{"compound": "bismuth", "space_group": "C2/m, #12", "method": "PBE", "cell parameter a [Å]": 7.060, "cell length b [Å]": 6.170, "unit-cell parameter c [Å]": 3.398, "mass per unit volume [g/cm^3]": 10.19, "avg. NN distance rNN [Å]": 3.203, "angle β between the conventional lattice vectors a and c [degrees]": 113.0, "expt.": "Bi (R-3m): density 9747 kg/m³ (293 K)"}
{"compound": "nickel tantalum oxide (Ni3Ta2O8)", "space_group": "P-1, #2", "method": "r2SCAN", "calculated band gap on the k-point mesh, which may exceed the true gap (0 if below 0.1 eV) [eV]": 2.27}
{"compound": "CaZrAg2Pb2", "space_group": "P-62m", "method": "PW91", "calculated bandgap energy [eV]": 0.0}
{"compound": "fcc Fe", "space_group": "Fm-3m", "method": "PBEsol", "remark": "not the ground state; doubtful", "bulk modulus B [GPa]": 311, "expt.": "bulk modulus 127 GPa (fcc, zero-pressure value from linear pressure fit, synchrotron X-ray diffraction)"}
{"compound": "MgGeSb2", "space_group": "Pna21, #33", "method": "PET-OMat-S (machine-learned potential)", "heat of formation [eV atom⁻¹]": -0.1}
{"compound": "SnSSe", "space_group": "P3m1, #156", "method": "r2SCAN+rVV10", "polycrystalline shear modulus in the Voigt-Reuss-Hill approximation [GPa]": 20.43, "polycrystalline Young's modulus (Hill) [GPa]": 50.98, "single-crystal elastic constant C11 [GPa]": 121.7, "single-crystal elastic constant C12 [GPa]": 33.31, "single-crystal elastic constant C13 [GPa]": 11.41}
{"compound": "vacancy-ordered double perovskite cesium hexachlorostannate", "system": "-1% isotropic strain within the (001) plane", "method": "PBE0@PBE", "calculated bandgap energy [eV]": 4.7, "expt.": "unstrained Cs2SnCl6 (vacancy-ordered double perovskite, Fm-3m): band gap 3.9 eV"}
{"compound": "zirconium niobium oxide (Zr2NbO6)", "space_group": "P-3m1, #164", "method": "SevenNet-0 (machine-learned potential)", "V/N [Å^3/atom]": 11}
{"compound": "Cd", "space_group": "Fm-3m", "method": "PBE+SOC", "calculated bandgap energy [eV]": 0.0, "expt.": "Cd (phase not stated): band gap 0 eV (metallic, no gap)"}
{"compound": "Cd2SSe", "space_group": "P-4m2, #115", "system": "(001) in-plane biaxial strain of +3%, no out-of-plane cell relaxation", "method": "Stillinger-Weber (force field)", "lowest optical phonon frequency at Γ (imaginary shown as negative) [1/cm]": 114.5}
{"compound": "niobium molybdenum oxide (NbMoO5)", "space_group": "I4mm, #107", "method": "LDA", "remark": "doubtful: it includes the strain energy of another functional's geometry", "heat of formation [eV atom⁻¹]": -2.5}
{"compound": "wurtzite CuI", "space_group": "P63mc", "system": "+0.8% uniaxial strain along [0001]", "method": "WC", "elastic strain energy [meV/atom]": 0.331, "uniaxial stress σ (positive in tension) [GPa]": 0.516}
{"compound": "PbSb2O6-type SrSb2O6", "space_group": "P-31m", "system": "-3.6% biaxial strain in the (0001) plane", "method": "PBE", "lowest optical phonon frequency at Γ (imaginary shown as negative) [1/cm]": 121.2, "mean electronic dielectric constant ε∞": 3.350, "n∞ (orientational average)": 1.830, "ne − no": -0.142}
{"compound": "silica", "space_group": "Pna21, #33", "system": "+1.5% isotropic strain within the (001) plane", "method": "PBE", "elastic strain energy [meV/atom]": 1.008, "mean in-plane stress σ∥ (positive = tensile) [GPa]": 0.775}
{"compound": "gold gallium fluoride (AuGaF4)", "space_group": "Cmmm, #65", "method": "PET-MAD-S 1.6+D3(BJ) (machine-learned potential)", "lowest optical phonon frequency at Γ (imaginary shown as negative) [1/cm]": 15.54}
{"compound": "Ge2Sn", "space_group": "P-3m1, #164", "method": "PBE", "mass per unit volume [g/cm^3]": 5.208, "avg. NN distance rNN [Å]": 2.579, "cell parameter a [Å]": 4.292, "unit-cell parameter c [Å]": 10.55, "mean distance d_avg of the 4 nearest atoms from the Sn site [Å]": 2.664}
{"compound": "PtNi3GeSi3", "space_group": "Pm", "system": "+3% uniaxial strain along [100]", "method": "PBEsol", "V/N [Å^3/atom]": 13}
{"compound": "half-Heusler LuPdBi", "method": "PBEsol", "V/N [Å^3/atom]": 23}
{"compound": "TiTaAl4 intermetallic", "space_group": "Amm2, #38", "method": "PBE", "V/N [Å^3/atom]": 16}
{"compound": "gallium nitride", "method": "r2SCAN", "remark": "without LO-TO splitting", "highest optical phonon frequency at Γ [1/cm]": 697, "expt.": "highest zone-centre phonon 692 cm⁻¹ (300 K, inelastic x-ray scattering)"}
{"compound": "scandium tantalate", "space_group": "P-4m2, #115", "method": "PBEsol", "V/N [Å^3/atom]": 10}
{"compound": "1T-tantalum disulfide", "method": "optB88-vdW", "remark": "doubtful: it includes the strain energy of another functional's geometry", "heat of formation [eV atom⁻¹]": -1.3, "expt.": "TaS2 (P63/mmc): formation enthalpy -354 kJ/mol (powder, Kubaschewski's thermochemical tables)"}
{"compound": "indium gallium telluride (InGa5Te6)", "system": "sheet, ε_biax = +2.4% in plane", "method": "PBEsol", "electron effective mass [m_0]": 0.22}
{"compound": "silver gold oxide (AgAuO)", "space_group": "Cmme, #67", "method": "PBEsol", "reciprocal of the direction-averaged inverse hole effective mass [m_0]": 0.264, "highest zone-center phonon frequency of the computed cell [1/cm]": 599.3}